First-principles data

formula & symmetry & system & method & remark & result & experiment \\
\hline
K2PtTe2 & Immm & - & HSE06 with spin–orbit coupling & - & undoped carriers of each sign (600 K) 2.3e+14 per cm³ & - \\
Nb5Cr4Mn & P4/mmm & - & DFT (r2SCAN) & - & mean spins with what they induce (Mn) 0.37 μB & - \\
YFe4Zn8 & I4/mmm & - & r2SCAN with spin–orbit coupling & - & orbital moments (spins along c, Fe) 0.055 μB; orbital moments (spins along a, Fe) 0.057 μB & - \\
(C6H6O2)(C10H2N4) & P-1 & - & r2SCAN+rVV10 shifted to the HSE06 gap & - & refractive index at 589 nm 1.44 & - \\
Ti2Mn2Ir2GeSi & P-4m2 & - & DFT (r2SCAN) & - & quadrupole coupling size (Ir) 56.9 MHz; highest NQR line (Ir) 31.0 MHz & - \\
Mg5MnSb4 & P3m1 & - & r2SCAN with spin–orbit coupling & - & orbital moments (spins along a, Mn) 0.031 μB; orbital moments (spins along [0.50 1 0.14], Mn) 0.026 μB & - \\
vertical GeI2/BiITe heterostructure of monolayers & - & - & HSE06 with a spin-orbit shift & - & theoretical lower sheet's gap 0.974 eV; theoretical upper sheet's gap 2.665 eV & - \\
interface between Ti0.8Y0.2O1.9 and 1L MoS2 & - & - & DFT (r2SCAN) & a learned potential made the glass; this method failed its lab check & insulator density 3.843 g/cm³; insulator's optical permittivity 4.634 & - \\
KMgFe2Cl8 & C2/m & - & hybrid DFT (HSE06) & - & sizes of the largest moments within atomic spheres (Fe) 4.07 μB; sizes of the largest moments within atomic spheres (Cl) 0.20 μB & - \\
LiV3Cl8 & R-3m & - & hybrid DFT (HSE06) & - & theoretical band gap 0.29 eV & - \\
Zr3MnIr2 & P4/mmm & - & r2SCAN with spin–orbit coupling & - & magnetic anisotropy constant -0.14 MJ/m³; magnetic anisotropy energy -0.098 meV per magnetic atom & - \\
EuNiGe & P21/c & - & r2SCAN+U & - & Curie Weiss temperature 17 K & - \\
MnNiPd6 & P4/mmm & - & DFT (r2SCAN) & - & plasma frequency 5.51 eV; rms Fermi velocity 4.43 ×10⁵ m/s; resistivity times mean free path 9.58 ×10⁻¹⁶ Ω m²; lowest plasma frequency 5.48 eV; highest plasma frequency 5.55 eV; resistivity times mean free path along best axis 9.57 ×10⁻¹⁶ Ω m² & - \\
Zn4B6O12S & I-43m & positive charge carriers (holes) & HSE06 with spin–orbit coupling & - & Seebeck coefficient at 300 K (doping 1e+18 per cm³) 761 μV/K; Seebeck coefficient at 300 K (doping 1e+19 per cm³) 563 μV/K; Seebeck coefficient at 300 K (doping 1e+20 per cm³) 367 μV/K; Seebeck coefficient at 300 K (doping 1e+21 per cm³) 188 μV/K & - \\
CrCoNi2 & Pmmn & - & r2SCAN with spin–orbit coupling & - & magnetic anisotropy constant 0.63 MJ/m³; magnetic anisotropy energy 0.087 meV per magnetic atom & - \\
zincblende GeSi & - & substitutional lanthanum on the germanium site (La(Ge)) & DD-RSH-CAM & - & transition level above valence band (+1/0) 0.31 eV; transition level below conduction band (+1/0) 0.70 eV; transition level above valence band (0/-1) 0.41 eV; transition level below conduction band (0/-1) 0.60 eV & - \\
Al0.375Ga0.625P0.5Sb0.5/Al0.75Ga0.25As0.375Sb0.625 heterojunction on a (001) InP substrate & - & - & HSE06 with spin–orbit coupling & the electron barrier from the first layer into the second and hole barrier from the first layer into the second missed their lab checks & electron barrier from the first layer into the second 0.111 eV & - \\
Eu3Au & Pnma & - & DFT (r2SCAN) & - & field gradient Vzz (Au) 15.3 ×10²¹ V/m²; field gradient's asymmetry (Au) 0.04; quadrupole coupling size (Au) 202 MHz; highest NQR line (Au) 101 MHz & - \\
Cu2Ag3Au2 & Cmmm & - & DFT (r2SCAN) & - & quadrupole coupling size (Au) 180 MHz; highest NQR line (Au) 90.5 MHz & - \\
Ba2AuIn & P21/m & 197Au Mössbauer parameters & DFT (r2SCAN) & - & quadrupole splitting (Au) -4.50 mm/s; field gradient Vzz (Au) -42.1 ×10²¹ V/m²; field gradient's asymmetry (Au) 0.22 & - \\
Pu2N2F7 & Cmmm & - & r2SCAN+rVV10 & - & cohesive energy 5.30 eV/atom; density 5.55 g/cm³ & - \\
BaAgVS4 & P21/m & electrons & HSE06 with spin–orbit coupling & - & highest power factor over relaxation time (300 K) 8.7 ×10¹⁰ W/(m K² s); highest power factor over relaxation time (600 K) 19 ×10¹⁰ W/(m K² s); highest power factor over relaxation time (900 K) 25 ×10¹⁰ W/(m K² s) & - \\
zircon-type ytterbium orthovanadate & - & - & r2SCAN+D3 & - & theoretical band gap 0.92 eV & band gap = 3.79 eV (optical absorption) \\
ScSe2 & C2/m & substitutional arsenic on the selenium site (As(Se)), 4i site at (0.46, 0, 0.79) & DD-RSH-CAM & - & transition level above valence band (0/-1) 0.86 eV; transition level below conduction band (0/-1) 0.21 eV & - \\
θ-alumina & C2/m & hafnium–vacancy defect pair (Hf(Al)–V(O)) & PBE0 & at or just beyond a band edge in HSE06 & transition level above valence band (-1/-3) 7.12 eV; transition level below conduction band (-1/-3) 0.21 eV & - \\
Pd9Pt2Au & P4/mmm & - & r2SCAN with spin–orbit coupling & - & orbital moments (spins along c, Pt) 0.171 μB; orbital moments (spins along a, Pt) 0.177 μB & - \\
Pt3Cu6Au & P21/m & - & DFT (r2SCAN) & - & field gradient Vzz (Au) 5.56 ×10²¹ V/m²; field gradient's asymmetry (Au) 0.10; quadrupole coupling size (Au) 73.5 MHz; highest NQR line (Au) 36.8 MHz & - \\
RbKHg2Cl6 & C2/c & - & r2SCAN+rVV10 & - & field gradient Vzz (Hg) -46.6 ×10²¹ V/m²; field gradient's asymmetry (Hg) 0.14; quadrupole coupling size (Hg) 436 MHz; highest NQR line (Hg) 219 MHz & - \\
O-Ti glass (33.3 at.% Ti, balance O) & - & carbon in an interstitial position (C(i)), site-averaged & hybrid DFT (HSE06) & this method missed its lab check; a learned potential made the glass; only 2 of 6 sites gave a value & vertical level above valence band (charge -2 to -1) 2.41 eV; vertical level below conduction band (charge -2 to -1) 1.83 eV & - \\
BaLaIr4Ge4 & P4/mmm & - & DFT (r2SCAN) & - & field gradient Vzz (Ir) 0.75 ×10²¹ V/m²; field gradient's asymmetry (Ir) 0.39; quadrupole coupling size (Ir) 14.8 MHz; highest NQR line (Ir) 7.57 MHz & - \\
NbCoRhIr & Pmmm & 193Ir Mössbauer parameters & DFT (r2SCAN) & - & quadrupole splitting (Ir) 1.81 mm/s; field gradient Vzz (Ir) 11.5 ×10²¹ V/m²; field gradient's asymmetry (Ir) 0.33 & - \\
CrP5O15 & P21/m & - & r2SCAN+U+rVV10 shifted to the HSE06 gap & - & direct absorption at 589 nm 10 per μm & - \\